Compound  Symmetry  Case  experiment  Method  Remark  Result
tetragonal CoAl$_2$  P4/mmm  neutral aluminum-on-cobalt antisite defect (Al$_\text{Co}$), supercell size: 24 atoms  -  DFT-LDA  -  DOS near E$_F$ (about ±0.4 eV) 0.483 states/eV per atom
cubic ScIrCoIn  F$\bar{4}$3m  neutral scandium-on-indium antisite defect (Sc$_\text{In}$), supercell size: 32 atoms  -  HISS  doubtful  DOS near E$_F$ (about ±0.4 eV) 0.186 states/eV per atom
TiCuAl  Amm2  neutral Ti vacancy (next to 5 Al, 7 Cu and 4 Ti), 36-atom cell  -  hybrid DFT (HSE06)  -  DOS near E$_F$ (about ±0.4 eV) 0.385 states/eV per atom; spin polarization ratio near the Fermi energy -1.85 %; total magnetization of the cell 15.1 μB; maximum spin magnetic moment on a single atom 1.294 μB
tetragonal La$_2$Ni$_4$SbAs$_3$  P$\bar{4}$m2  substitutional gallium on the antimony site (Ga$_\text{Sb}$), 1 out of 4  -  DFT (r2SCAN)  -  DOS near E$_F$ (about ±0.4 eV) 0.540 states/eV per atom
tetragonal Ag$_{14}$InSn  P4/mmm  neutral oxygen interstitial defect (O$_\text{i}$), supercell size: 32 atoms  -  DFT (r2SCAN)  -  DOS near E$_F$ (about ±0.4 eV) 0.261 states/eV per atom
orthorhombic Ti$_4$GeN$_2$  Cmcm  substitutional indium on the germanium site (In$_\text{Ge}$), 1 out of 6  -  hybrid DFT (HSE06)  -  DOS near E$_F$ (about ±0.4 eV) 0.345 states/eV per atom
cubic Ag$_7$Sn  Fm$\bar{3}$m  substitutional germanium on the tin site (Ge$_\text{Sn}$), 1 out of 4  -  r²SCAN+SOC  doubtful  DOS near E$_F$ (about ±0.4 eV) 0.282 states/eV per atom
hexagonal Pd$_6$InSb  P$\bar{6}$m2  -  -  DFT (PBEsol)  -  DOS near E$_F$ (about ±0.4 eV) 0.441 states/eV per atom
hexagonal Ta$_2$NbV$_3$N$_6$  P$\bar{6}$  neutral vanadium monovacancy (v$_\text{V}$) (3-fold site), supercell size: 36 atoms  -  hybrid DFT (HSE06)  -  DOS near E$_F$ (about ±0.4 eV) 0.211 states/eV per atom
cubic Ta$_2$WMo  Fm$\bar{3}$m  substitutional manganese on the molybdenum site (Mn$_\text{Mo}$), 1 out of 8  -  MS1  -  DOS near E$_F$ (about ±0.4 eV) 0.698 states/eV per atom
hexagonal Y$_2$IrAl$_3$  P6$_3$/mmc  -  -  DFT-LDA  -  DOS near E$_F$ (about ±0.4 eV) 0.623 states/eV per atom
monoclinic PtPd$_3$Se$_8$  C2/m  -  -  mBEEF  -  DOS near E$_F$ (about ±0.4 eV) 0.323 states/eV per atom
orthorhombic Ni$_3$Cu$_2$Ga  Cmmm  -  -  DFT (r2SCAN)  -  DOS near E$_F$ (about ±0.4 eV) 0.656 states/eV per atom
orthorhombic Mg$_4$LaZn  Pmma  -  -  optB86b-vdW  -  DOS near E$_F$ (about ±0.4 eV) 0.575 states/eV per atom
rhombohedral IrRh$_2$NiAl$_4$  R$\bar{3}$m  neutral iridium monovacancy (V$_\text{Ir}$), supercell size: 32 atoms  -  r²SCAN-L  -  DOS near E$_F$ (about ±0.4 eV) 0.421 states/eV per atom
Sn3CuAg2  R-3c  -  -  DFT (PBEsol)  -  DOS near E$_F$ (about ±0.4 eV) 0.366 states/eV per atom; ω$_{max}$(Γ) of the simulation cell 205.6 cm^-1; mixing energy relative to SnCu and SnAg in the P63/mmc structure 26.43 meV/atom
Mg5RhAg  P4/mmm  Pd substituting for Rh, 1 in 4  -  hybrid DFT (HSE06)  -  DOS near E$_F$ (about ±0.4 eV) 0.358 states/eV per atom
orthorhombic Ba$_7$Al$_4$Ge$_9$  Fmm2  substitutional cadmium on the aluminum site (Cd$_\text{Al}$) (4-fold site), 1 out of 8  -  hybrid DFT (HSE06)  -  DOS near E$_F$ (about ±0.4 eV) 0.256 states/eV per atom
tetragonal PtNiAl$_2$  I$\bar{4}$m2  neutral aluminum-on-platinum antisite defect (Al$_\text{Pt}$), supercell size: 36 atoms  -  DFT-LDA  -  DOS near E$_F$ (about ±0.4 eV) 0.230 states/eV per atom
PtTe  P63/mmc  Li substituting for Pt, 1 in 16  -  DFT (PBEsol)  -  DOS near E$_F$ (about ±0.4 eV) 0.523 states/eV per atom
orthorhombic TaW$_3$Se$_6$Te$_2$  Pmm2  substitutional bismuth on the selenium site (Bi$_\text{Se}$) (site 1 of 3), Bi doping level: 8.33%  -  r²SCAN-L  -  DOS near E$_F$ (about ±0.4 eV) 0.439 states/eV per atom
trigonal YbPdTl  P31m  substitutional gallium on the thallium site (Ga$_\text{Tl}$), 1 out of 9  -  r²SCAN-L  -  DOS near E$_F$ (about ±0.4 eV) 0.437 states/eV per atom
tetragonal HfCuAl$_2$  P4/mmm  substitutional titanium on the hafnium site (Ti$_\text{Hf}$), 1 out of 8  -  hybrid DFT (HSE06)  -  DOS near E$_F$ (about ±0.4 eV) 0.291 states/eV per atom
trigonal Sr$_2$Ag$_3$In$_6$  P31m  neutral strontium monovacancy (V$_\text{Sr}$), supercell size: 33 atoms  -  hybrid DFT (HSE06)  -  DOS near E$_F$ (about ±0.4 eV) 0.358 states/eV per atom
hexagonal PtAu  P6$_3$/mmc  -  -  r²SCAN+SOC  -  DOS near E$_F$ (about ±0.4 eV) 0.598 states/eV per atom
Y3TaPt12  P4/mmm  neutral Pt-on-Y antisite (site 2 of 2), 32-atom cell  -  DFT (r2SCAN)  -  DOS near E$_F$ (about ±0.4 eV) 0.604 states/eV per atom
monoclinic AgCuAuI$_4$  C2  -  -  hybrid DFT (HSE06)  -  DOS near E$_F$ (about ±0.4 eV) 0.567 states/eV per atom
orthorhombic SrCaZr$_2$N$_4$  Imma  -  -  optB86b-vdW  -  DOS near E$_F$ (about ±0.4 eV) 0.191 states/eV per atom
tetragonal Sc$_2$Rh$_5$P$_2$  P4/mmm  neutral boron interstitial defect (B$_\text{i}$), supercell size: 36 atoms  -  r²SCAN+SOC  -  DOS near E$_F$ (about ±0.4 eV) 0.458 states/eV per atom
monoclinic MgLa$_2$IrO$_6$  P2$_1$/c  -  ordered moment 0.6 μB (for Ir, new refinement of earlier neutron powder data)  DFT (PBEsol)  -  DOS near E$_F$ (about ±0.4 eV) 0.503 states/eV per atom; spin polarization ratio near the Fermi energy -32.59 %; maximum spin magnetic moment on a single atom 0.458 μB
rhombohedral BaMgPdZn  R3m  substitutional indium on the magnesium site (In$_\text{Mg}$), 1 out of 8  -  DFT (PBEsol)  -  DOS near E$_F$ (about ±0.4 eV) 0.553 states/eV per atom
tetragonal Ba$_2$PtZn$_3$Ga$_4$  P$\bar{4}$m2  -  -  hybrid DFT (HSE06)  -  DOS near E$_F$ (about ±0.4 eV) 0.377 states/eV per atom